Computed values

| Compound | Space group | Case | Theory | Remark | Computed E_gap [eV] | experiment |
|---|---|---|---|---|---|---|
| Ta5Mo3 | Im-3m | - | HSE06 | - | 0.00 | - |
| Hf-Ag-Cu-Ni compound Hf8Ag2CuNi | I4/mmm, No. 139 | - | HSE06 | - | 0.00 | - |
| LaPt2CuSi2 | P-3m1 | on the lattice of LaPt2PdSi2 | OFR2 | - | 0.00 | - |
| V2CuAl | I4/mmm | - | HSE06 | - | 0.00 | - |
| molybdenum manganese oxide MoMn2O6 | P-31m, No. 162 | - | HSE06 | doubtful | 0.46 | - |
| CN | Pnnm, No. 58 | uniaxial [010] strain of -1% | B3LYP | - | 5.79 | - |
| CsMgAuSe2 | Cmme | - | r2SCAN | - | 2.63 | - |
| ZrPtSe3Te | P3m1, No. 156 | fixed HfZrSe3Te cell | HSE06 | - | 0.00 | - |
| La-Rh-Ga compound LaRhGa | C2/m, No. 12 | fixed LaCuGa cell | HSE06 | - | 0.00 | - |
| lead tin oxide PbSnO3 | R-3, No. 148 | - | HLE17 | - | 3.88 | PbSnO3 (Fd-3m): band gap 2.8 eV (powder, UV-vis diffuse reflectance) |
| GaAlCdSe3Te | P1, No. 1 | (100) in-plane biaxial strain of +3%, no out-of-plane cell relaxation | r2SCAN+SOC | - | 1.83 | - |
| KInMo2O8 | P-3m1 | - | DD-RSH-CAM | - | 8.20 | - |
| ZnCd4STe4 | R3m, No. 160 | -1.5% (11-20) biaxial strain | HSE06 | - | 1.17 | - |
| Bi3Sb2Se | P-3m1, No. 164 | fixed Bi3Sb2Te cell | HSEsol | - | 0.00 | - |
| ordered Ge0.5Si2.5C | Amm2, No. 38 | pressurized to 4.5 GPa | GFN1-xTB (tight binding) | - | 0.00 | - |
| HfTi2GaB | P4/mmm | - | HSE06 | - | 0.00 | - |
| Cd4SSe2Te | P4/mmm, No. 123 | - | HISS | - | 0.00 | - |
| Ga8PAs5Sb2 | R3m, No. 160 | fixed Al8PAs5Sb2 cell | HSE12+SOC | - | 0.31 | - |
| Pd-Ni compound Pd4Ni | I4/mmm, No. 139 | - | HSE06 | - | 0.00 | - |
| sodium lanthanum gold antimonide NaLaAuSb | F-43m, No. 216 | - | MGGAC | - | 0.40 | - |
| lithium tantalum niobium oxide Li2TaNbO6 | Amm2, No. 38 | +1% (001) biaxial strain | revTPSS | - | 3.31 | - |
| NiCo2Si3P6 | C2, No. 5 | - | LAK | - | 0.00 | - |
| fergusonite NbLuO4 | C2/c, No. 15 | +1% (001) biaxial strain | PBEsol0+SOC | - | 6.01 | - |
| CsCd4P3 | P4/mmm | - | AK13 | - | 1.10 | - |